PET-MAD-S 1.6 (machine-learned potential) predicts that monoclinic Bi1 Ge2 Sb1 Te5 (space group #8) (-0.75% biaxial strain in the (001) plane) has a V/N of 32.3 A^3/atom. PBE+U gives monoclinic Cu9 Gd2 Mn3 P7 (space group #6) a V/N of 14.3 A^3/atom. When Cu9 Gd2 Mn3 P7 (P-6) is measured, the volume is 14.43 Å³/atom (173 K, diffraction).